Simulation summary

* ScMn$_{4}$B$_{3}$O$_{10}$ (Cm, no. 8): PBE+U lattice constant a 7.755 Å, lattice constant b 15.61 Å, lattice constant c 3.275 Å, β of the conventional cell 99.90 °
* InGaSe$_{2}$ (I222, no. 23), (001) biaxial strain, ε = -0.75%: r²SCAN lattice constant a 6.510 Å, lattice constant b 7.882 Å, lattice constant c 8.070 Å, density 5.494 g/cm³, mean distance to the nearest neighbour 2.661 Å, shortest distance from Ga to its first shell of neighbours 2.435 Å
* TaNb$_{5}$N$_{6}$ (C2/m, no. 12), (001) biaxial strain, ε = +2%: PBEsol lattice constant a 16.39 Å, lattice constant b 3.137 Å, lattice constant c 5.305 Å, density 9.366 g/cm³, mean distance to the nearest neighbour 2.176 Å, shortest distance from N to its first shell of neighbours 2.103 Å
* Cu2GaAlO4 (P-3m1): PBEsol lattice constant a 2.912 Å, lattice constant c 11.37 Å, density 5.726 g/cm³, mean distance to the nearest neighbour 1.875 Å, shortest distance from O to its first shell of neighbours 1.848 Å, longest distance from O to its first shell of neighbours 1.974 Å
* CuPt-ordered InGaSb$_{2}$ (R3m, no. 160): PBEsol lattice constant a 4.468 Å, lattice constant c 21.94 Å, density 5.623 g/cm³, mean distance to the nearest neighbour 2.695 Å, shortest distance from Sb to its first shell of neighbours 2.647 Å, longest distance from Sb to its first shell of neighbours 2.818 Å
* TaNbCo$_{6}$ (P4/mmm, no. 123): LDA lattice constant a 3.558 Å, lattice constant c 7.116 Å, density 11.57 g/cm³, mean distance to the nearest neighbour 2.515 Å
* BST50 (BaSrTi$_{2}$O$_{6}$) (P4/mmm, no. 123): PBE lattice constant a 3.988 Å, lattice constant c 7.972 Å, density 5.456 g/cm³, mean distance to the nearest neighbour 2.146 Å, shortest distance from Sr to its first shell of neighbours 2.771 Å, longest distance from Sr to its first shell of neighbours 2.820 Å
* Ba$_{3}$Zn$_{2}$As$_{4}$ (C2/m, no. 12): PBE lattice constant a 17.07 Å, lattice constant b 4.521 Å, lattice constant c 7.322 Å, density 5.381 g/cm³, mean distance to the nearest neighbour 2.827 Å, β of the conventional cell 113.1 °; vs observed: a = 16.916, b = 4.497, c = 7.225 Å (single crystal, single-crystal X-ray diffraction, on the paper's own axes)
* mercury thiogallate (HgGa$_{2}$S$_{4}$) (C2, no. 5): r²SCAN lattice constant a 7.899 Å, lattice constant b 10.26 Å, lattice constant c 5.586 Å, density 4.858 g/cm³, mean distance to the nearest neighbour 2.327 Å; vs observed: HgGa2S4 (chalcopyrite type, I-4): density 4.95 g/cm³
* Si$_{3}$Ge$_{3}$N$_{8}$ (R3, no. 146), +3% [0001] uniaxial strain: PBEsol lattice constant a 9.351 Å, lattice constant c 5.950 Å, density 4.579 g/cm³, mean distance to the nearest neighbour 1.777 Å, shortest distance from Si to its first shell of neighbours 1.751 Å, longest distance from Si to its first shell of neighbours 1.790 Å
* γ-dicalcium silicate, (010) biaxial strain, ε = +2.4%: PBEsol lattice constant a 11.47 Å, lattice constant b 6.595 Å, lattice constant c 5.193 Å, density 2.913 g/cm³, mean distance to the nearest neighbour 1.846 Å, shortest distance from Si to its first shell of neighbours 1.645 Å; vs observed: Ca2SiO4 (Pnma): a = 11.211, b = 6.753, c = 5.074 Å (diffraction, on the paper's own axes); unstrained Ca2SiO4 (γ, Pnma): density 2.97 g/cm³ (298 K)
* LuBiAl2O6 (P4/mmm), at 6 GPa: PBEsol lattice constant a 3.680 Å, lattice constant c 7.369 Å, density 8.886 g/cm³, mean distance to the nearest neighbour 1.983 Å, mean distance from the Bi site to its 12 nearest neighbours 2.633 Å
* SnGe$_{2}$SiO$_{8}$ (Cmm2, no. 35): PBEsol lattice constant a 6.241 Å, lattice constant b 6.355 Å, lattice constant c 5.858 Å, density 6.004 g/cm³, mean distance to the nearest neighbour 1.852 Å
* VNbCN (P3m1, no. 156), (11$\bar{2}$0) biaxial strain, ε = +3%: PBE lattice constant a 3.002 Å, lattice constant c 5.428 Å, density 6.820 g/cm³, mean distance to the nearest neighbour 2.134 Å, shortest distance from Nb to its first shell of neighbours 2.206 Å, longest distance from Nb to its first shell of neighbours 2.258 Å
* In$_{2}$Ga$_{2}$SSe$_{3}$ (R3m, no. 160): PBE+D3(BJ) lattice constant a 3.852 Å, lattice constant c 48.47 Å, density 5.104 g/cm³, mean distance to the nearest neighbour 2.542 Å, shortest distance from Se to its first shell of neighbours 2.501 Å, longest distance from Se to its first shell of neighbours 2.622 Å
* CuBiOTe (P4/nmm, no. 129), (001) biaxial strain, ε = -1%: r²SCAN lattice constant a 3.990 Å, lattice constant c 9.744 Å, density 8.909 g/cm³, mean distance to the nearest neighbour 2.496 Å, shortest distance from Bi to its first shell of neighbours 2.346 Å, longest distance from Bi to its first shell of neighbours 2.346 Å; vs observed: unstrained CuBiOTe (P4/nmm): a = 4.041, c = 9.524 Å